Computed values

Within r2SCAN, the neutral point defect Vac_Cu (site 3 of 5) in Cu15Ni in P-6m2 (Cu-rich limit, 48-atom supercell) is found to have a formation energy of 1.3 eV.
HfTiSnS6 in Cm was studied in HSE06+D3(BJ), where its mean electron effective mass equals 0.60 m_e.
The point defect Cd_Mg in Pd9TaMg2 in P4/mmm (1 out of 8) was studied in r2SCAN+SOC, where its density of states within about 0.4 eV of the Fermi level equals 0.651 states/eV per atom.
lanthanum oxide chloride in P4/nmm was studied in r2SCAN, where its volume equals 20 Å³/atom. In the lab, it shows a volume of 19.47 Å³/atom (293 K, diffraction).
Within HSE06, a film with its surfaces parallel to the (101) planes of Ga2Ni2Sr (about 12 Å thick, orientation given in the ordered crystal's axes, with aluminum in place of the outermost gallium) is found to have a density of states within about 0.2 eV of the Fermi level of 0.397 states/eV per atom.
Within BLYP, the neutral point defect Al_Y in AlGa2YN4 in Pmm2 (32-site supercell) is found to have a calculated widest gap near the Fermi level of 1.857 eV and a calculated gap between filled and empty levels of 1.857 eV.
Within r2SCAN, the point defect Ga_Hg in HgAg2GeSe2Te2 in C2 (1 out of 4) is found to have a calculated gap between filled and empty levels of 0.000 eV.
The point defect W_Al in silver aluminium oxide in P6_3/mmc (1 out of 8) was studied in BEEF-vdW (remark: doubtful: the moment doesn't fit the electron count, so bands are partly filled on this k-mesh), where its net spin moment of the cell equals 2.424 μB and its largest spin moment on one atom equals 1.594 μB.
Within r2SCAN+rVV10, the point defect Mn_Ta in nickel tantalate in P4_2/mnm (1 out of 8) (remark: doubtful: it includes the strain energy of another functional's geometry) is found to have a substitution energy of 5.6 eV.
Within r2SCAN, holmium vanadate(1 1 0) surface in I4_1/amd (5.0-Å-thick slab) is found to have an ionization energy of 7.5 eV.
Within r2SCAN, the point defect Ir_Pt in PtHfGe in P31m (1 out of 9) (remark: doubtful: the cells may differ in a second way, such as a distortion that only some of them made, so their differences needn't come from the stated change) is found to have a lattice constant a of 6.697 Å and a mean distance from the doped site to its 12 nearest neighbours of 2.863 Å.
Within PBEsol, the neutral point defect Ag_Zn (site 2 of 4) in Ga4Zn7Ag in P-3m1 (48-site supercell, all Δμ = 0 relative to the elemental phases) is found to have a formation energy of -0.1 eV.
The (110) surface of Pt5PdZn4 in P4/mmm (7.9 Å film) was studied in HISS, where its calculated band gap equals 0.0 eV.
Within rMS-RPBEl, the neutral point defect Ta_Hf in VTaHfC2 in R3m (35-site supercell, all Δμ = 0 relative to the elemental phases) (remark: doubtful: it includes the strain energy of another functional's geometry) is found to have a formation energy of 0.0 eV.
Within r2SCAN+SOC, the (10-10) surface of Hf2NbC3 in P-3m1 (8.4 Å film) is found to have a work function of 3.8 eV.
Zn2Ni3W in P4/mmm was studied in r2SCAN+rVV10, where its density of states within about 0.2 eV of the Fermi level equals 0.539 states/eV per atom.